Q: What does GW (G0W0@LDA) give for the tin platinum sulfide SnPtS4 (P3m1, #156) (+1.6% biaxial strain in the (0001) plane)?
A: The theoretical smallest direct gap is 1.976 eV.

Q: What does GFN1-xTB (tight binding) give for the gallium aluminum phosphide Ga2AlP3 (P3m1, #156) (-1.2% uniaxial strain along [1-100])?
A: The energy relative to the unstrained cell is 0.979 meV/atom and the uniaxial stress, positive in tension is -1.195 GPa.

Task: estimate the MACE-MPA-0+D3(BJ) (machine-learned potential) result for the strontium hafnium titanium oxide Sr2HfTiO6 (P4/mmm, #123) (+1.2% uniaxial strain along [001]).
Answer: energy relative to the unstrained cell 1.712 meV/atom and uniaxial stress, positive in tension 3.458 GPa

Q: What does r2SCAN give for intermetallic Mn3Ru3Sn2 (P4mm, #99) (on the lattice of Mn3Co3Sn2)?
A: The magnetic moment is 1.19 μB/atom.

Task: estimate the rev-vdW-DF2 result for the lead zirconium oxide PbZrO3 (P4mm, #99) (+2% biaxial strain in the (001) plane).
Answer: theoretical smallest direct gap 2.490 eV

Task: estimate the rigid-ion Morse (force field) result for Zr2GeSiO8 (I-4, #82) (+2.4% uniaxial strain along [110]).
Answer: energy relative to the unstrained cell 6.377 meV/atom and uniaxial stress, positive in tension 8.201 GPa

Q: What does PBE+U give for Cd2Mn2Nb2O9 (P-3c1)?
A: The largest spin moment on one atom is 4.610 μB.

Q: What does PET-OMat-S+D3(BJ) (machine-learned potential) give for K2MgFeF6 (C2/m) (remark: without LO-TO splitting)?
A: The highest zone-center phonon is 454 cm-1.

Task: estimate the PBEsol result for Sr2PbRuO6 (P4/mmm).
Answer: density 6.966 g/cm³, mean distance to the nearest neighbour 2.166 Å, lattice constant a 5.825 Å, lattice constant c 4.071 Å and mean distance from the Pb site to its 6 nearest neighbours 2.123 Å

Task: estimate the PBE+D3(BJ) result for In2Ga2SSe3 (P3m1, #156).
Answer: formation energy -0.53 eV/atom

Q: What does PET-OMat-S (machine-learned potential) give for the hafnium carbide HfC (P63mc, #186)?
A: The volume is 15.9 Å³/atom.

As measured, YSb (Fm-3m) has a volume of 29.28 Å³/atom (diffraction).
Q: What does r2SCAN give for rock-salt YSb (Fm-3m, #225)?
A: The volume is 29.9 Å³/atom.

In experiments on unstrained ZrO2 (tetragonal, P42/nmc), the band gap is 5.8 eV.
Task: estimate the B3LYP result for t-ZrO2 (-3% biaxial strain in the (110) plane).
Answer: theoretical band gap 5.83 eV

Task: estimate the PET-OMat-S+D3(BJ) (machine-learned potential) result for the lutetium vanadium sulfide LuVS4 (I41/amd, #141) (-3% uniaxial strain along [110], other dimensions held).
Answer: energy relative to the unstrained cell 5.282 meV/atom and uniaxial stress, positive in tension -2.586 GPa

Q: What does PET-MAD-S 1.6 (machine-learned potential) give for Ti4AlC2Bi (P-6m2, #187)?
A: The bulk modulus is 126 GPa.

Task: estimate the PBEsol result for intermetallic CaMgMn2Bi4 (Pmm2, #25) (at 2 GPa).
Answer: longest distance from Mg to its first shell of neighbours 3.370 Å and change in volume -4.367 %

Q: What does MACE-MPA-0 (machine-learned potential) give for B2CoNi (P4/mmm, #123)?
A: The lowest optical phonon at the zone centre (negative if imaginary) is 138.6 cm⁻¹.

Task: estimate the PBE result for orthorhombic PtSi (Pnma) (-2.4% biaxial strain in the (001) plane) (remark: doubtful: the k-mesh, or the interpolation on it, may be too coarse).
Answer: density of states within about 0.2 eV of the Fermi level 0.234 states/eV per atom

Task: estimate the PBE result for a 2D slab of Mo3S4Se2.
Answer: theoretical band gap 1.73 eV

Q: What does PET-OMat-S (machine-learned potential) give for the titanium vanadium niobium oxide TiV2NbO8 (Pm, #6)?
A: The lowest optical phonon at the zone centre (negative if imaginary) is 34.29 cm⁻¹.

Experiment gives Hg (P21/c) a volume of 45.13 Å³/atom (diffraction).
Q: What does PBE give for Hg (P6/mmm, #191) (remark: doubtful)?
A: The volume is 28.8 Å³/atom.

Task: estimate the SevenNet-0 (machine-learned potential) result for LaScGa2O6 (P4/mmm).
Answer: lowest optical phonon at the zone centre (negative if imaginary) -295.6 cm⁻¹

Task: estimate the PBEsol result for Sn2SSe (R-3m, #166).
Answer: volume 25.0 Å³/atom

Q: What does PBE give for Co6ZnGeC2 (P4/mmm, #123) (-0.8% biaxial strain in the (001) plane)?
A: The theoretical band gap is 0.00 eV.

Task: estimate the SevenNet-0 (machine-learned potential) result for the scandium bismuth iron oxide ScBi2FeO6 (R3, #146) (+2% biaxial strain in the (0001) plane).
Answer: energy relative to the unstrained cell 7.458 meV/atom and mean in-plane stress, positive in tension 4.369 GPa

Task: estimate the PBE result for TiSi2C3 (P3m1, #156).
Answer: theoretical band gap 0.00 eV

Task: estimate the r2SCAN result for the aluminum nitride AlN (+3.6% biaxial strain in the (0001) plane).
Answer: energy relative to the unstrained cell 37.55 meV/atom and mean in-plane stress, positive in tension 15.08 GPa

Task: estimate the PBE0@PBE result for the rubidium lanthanum fluoride RbLaF4 (R-3m, #166) (remark: doubtful: the result may have an error that comes from the set-up or the analysis).
Answer: theoretical smallest direct gap 11.63 eV

Q: What does PBEsol give for the manganese zinc indium carbide Mn6ZnInC2 (P4/mmm, #123)?
A: The density of states within about 0.2 eV of the Fermi level is 0.988 states/eV per atom, the spin polarisation near the Fermi level is -39.87 % and the largest spin moment on one atom is 1.859 μB.

Task: estimate the PBE result for the strontium zirconium tin oxide Sr3ZrSn2O9 (Cmmm, #65).
Answer: density 5.767 g/cm³, mean distance to the nearest neighbour 2.220 Å, lattice constant a 5.834 Å, lattice constant b 17.50 Å, lattice constant c 4.147 Å and mean distance from the Sr site to its 12 nearest neighbours 2.923 Å

Task: estimate the PBE+rVV10L result for AgNiAsCl (R3m, #160) (at 20 GPa).
Answer: theoretical band gap 0.00 eV

Task: estimate the PBEsol result for the titanium zirconium oxide TiZr3O8 (Pmm2, #25) (remark: doubtful: it includes the strain energy of another functional's geometry).
Answer: formation energy -3.38 eV/atom